DFT results

Al4P2AsSb (Pmm2) by DFT (PBE) → longitudinal wave speed c_L in a polycrystal 6.134 km/s, transverse wave speed c_T in a polycrystalline solid 3.506 km/s, Θ_D (elastic) 404.3 K
C54 TiGe2 (Fddd), (010) surface, 10.7 Å film by DFT (r2SCAN) → N(E) within ~0.2 eV of E_F 0.470 states/eV per atom
Ge3C (11-20) surface (P-6m2), 9.0 Å film by DFT (PBE) → N(E) within ~0.2 eV of E_F 0.136 states/eV per atom
MgTe, thin (10-10)-oriented layer, about 12 Å thick, with S for the outermost Te by PBE+D3(BJ) → electron affinity χ 3.38 eV
Na2PS3 (110) surface (C2/m), 11.1 Å film by DFT (LDA) → electron affinity χ 2.08 eV
Pb6Sn4Se3STe6 (C2) by hybrid DFT (HSE06) (remark: doubtful: it includes the strain energy of another functional's geometry) → excess enthalpy over a mechanical mixture of Imm2 Pb3Sn2Se2Te3 and Imm2 Pb3Sn2S2Te3 0.355 meV/atom
SnSi5C6 (P3m1), Vac_{Si}× center (site 5 of 5), 36-atom cell, from the pure elements by DFT (PBEsol) (remark: doubtful: it includes the strain energy of another functional's geometry) → E_form 7.39 eV
simple cubic Ge (001) surface (Pm-3m), 13.5 Å film by DFT (PBE) → WF 4.36 eV; vs experiment: Ge (diamond, Fd-3m): work function = 4.7 eV ((001) face, UPS)
Cu2O (Pn-3m) by PBEsol+D3(BJ) → calculated direct gap E_g,dir 0.565 eV; vs experiment: band gap = 2.1 eV (direct)
PbGeSe2 (Pmc21) by rVV10 → atomic volume 27.4 Å3/atom
In6As5Sb (Pm), Si_{As} center (site 4 of 5), 1 in 10 by DFT (PBE) (remark: doubtful: it includes the strain energy of another functional's geometry) → substitutional energy 1.45 eV
ordered In0.5Ga0.5Se (Cm), two-dimensional (2D) nanosheet, 1 layer by DFT (LDA) (remark: doubtful) → electron affinity χ 3.99 eV
FeAl2O4 (Fd-3m) by DFT (PBEsol) → maximum spin magnetic moment on a single atom 3.344 μ_B
RbLuF4 (R-3m), Sr_{Rb} center, 1 in 4 by DFT (PBEsol) → lattice parameter along the a axis 3.924 Å, cell parameter along the c axis 21.05 Å, doped-site bond distance d_avg, averaged over the 6 nearest neighbours 2.456 Å, relative variation of the volume per atom -1.576 %
Ti2PBr (P-6m2), (11-20) surface, 8.4 Å film by DFT (PBE) → WF 3.55 eV
BaZrO3 (R-3m), under -2% of biaxial strain in the (111) plane by DFT (PBE) → lattice parameter along the a axis 5.860 Å, cell parameter along the c axis 7.435 Å
Ti3CN2 (Immm) by DFT (PBEsol) → atomic volume 9.5 Å3/atom
PtGe2 (100) surface (Pnnm), 5.8 Å film by rSCAN → WF 4.68 eV
W2SSe3 (P3m1), Te substituting for S, 1 in 4 by PBE+D3(BJ) → calculated largest energy gap near the Fermi level 0.837 eV, calculated E_gap (HOMO-LUMO) 0.837 eV
ordered Zr0.2Ti0.8N (R-3m), B_{N} center (site 1 of 3), 20% B by DFT (LDA) → N(E) within ~0.4 eV of E_F 0.378 states/eV per atom
Cs2PtBr6, thin (110)-oriented layer, about 8 Å thick (on the ordered crystal's own axes), with Cl for the outermost Br by HSE06@PBE → ionization potential 7.27 eV
TaNb3N4 (Imm2) by SevenNet-0 (machine-learned potential) → lowest zone-center optical phonon frequency (negative if imaginary) 80.44 cm⁻¹
V3Si (P42/mmc), under +1.5% of biaxial strain in the (001) plane by DFT (PBE) (remark: doubtful) → N(E) within ~0.4 eV of E_F 1.176 states/eV per atom
MoSeTe (P63mc), sheet, 2 layers by rVV10 (remark: doubtful) → electron affinity χ 3.71 eV
HfTiSi (001) surface (Cmcm), 8.6 Å film by DFT (PBEsol) → ⟨d_NN⟩ 2.645 Å, geometric slab thickness excluding atomic radii 6.322 Å, shortest interatomic distance 2.595 Å
WGeSi (I4mm), Vac_{Si}× center, 27-atom cell, from the pure elements by vdW-DF2 (remark: doubtful: it includes the strain energy of another functional's geometry) → E_form 0.09 eV
BiSbTe3, I substituting for Te (next to 2 Bi and 1 Sb) in a sheet, 1 in 12 by DFT (PBEsol) → substitutional energy 0.01 eV
W3S4Se2 (Cm), two-dimensional (2D) nanosheet, 1 layer by DFT (LDA) → hole effective mass (harmonic mean over directions) 0.456 m_e
In2CTe (R3m), Bi substituting for Te, 1 in 7 by PBE+D4 → N(E) within ~0.4 eV of E_F 0.131 states/eV per atom
rock salt ScN (001) surface, 6.7 Å film by PET-OMAD-S (machine-learned potential) → surface formation energy 1.37 J/m2
GaAlAsBi (11-20) surface (R3m), 4.3 Å film by DFT (PBE) → ⟨d_NN⟩ 2.519 Å, geometric slab thickness excluding atomic radii 3.145 Å, shortest interatomic distance 2.442 Å
β′-AgCd (110) surface, 9.4 Å film by r2SCAN+D3(BJ) (remark: doubtful: it includes the strain energy of another functional's geometry) → surface formation energy 1.08 J/m2